First-principles data

Compound; Theory; Lattice parameter a [Å]; Unit-cell parameter b [Å]; Unit-cell parameter c [Å]; ∠(a, c) [degrees]; expt.
monazite EuPO4; rev-vdW-DF2; 6.400; 6.937; 8.090; 126.33; b = 6.862 Å (diffraction, on the paper's own axes)